When Sr<sub>2</sub>ZrSnO<sub>6</sub> (C2/m) is calculated with DFT-PBEsol (remark: doubtful), the directionally averaged hole effective mass (harmonic mean) is 2.104 m0.
We ran DFT (LDA) on CsInSe<sub>2</sub> (C2/c) and found that its enthalpy of formation is -0.90 eV per atom.
When MgHf3N4 (Pm-3m) is calculated with PET-OMAD-S (machine-learned potential), the Hill-averaged shear modulus G<sub>H</sub> is 179.8 GPa, the polycrystalline Young's modulus (Hill) is 424.1 GPa, the elastic stiffness c11 is 515.5 GPa, the elastic stiffness c12 is 72.77 GPa, the elastic stiffness c44 is 156.4 GPa and the Poisson's ratio (Hill) is 0.179.
Experimentally, MgSe (zinc blende, F-43m) has a band gap of 4.05 eV (300 K). We ran GW (G0W0@r2SCAN) on rock-salt MgSe (Fm-3m) and found that its theoretical band gap is 3.32 eV.
When BN (hexagonal (layered), P63/mmc) is measured, the smallest direct gap is 6.42 eV (film, 300 K, photocurrent excitation spectroscopy). When c-BN (uniaxially strained by -0.5% along [111]) is calculated with PBE0-1/3, the theoretical E<sub>g</sub> (direct) is 12.13 eV.
When NbS (P6<sub>3</sub>/mmc) (input structure: wurtzite (B4)) is calculated with RPA@r2SCAN (remark: doubtful: it includes the strain energy of another functional's geometry), the enthalpy of formation is -0.57 eV per atom.
When InGa<sub>2</sub>P<sub>2</sub>As (I-4m2) (0.5 GPa) is calculated with evGW0@r2SCAN, the theoretical E<sub>g</sub> (direct) is 1.778 eV.
We ran rVV10 on ZrSnSe3Te (P3m1) and found that its lowest optical-branch frequency at the BZ center (negative for an imaginary mode) is 18.72 cm⁻¹.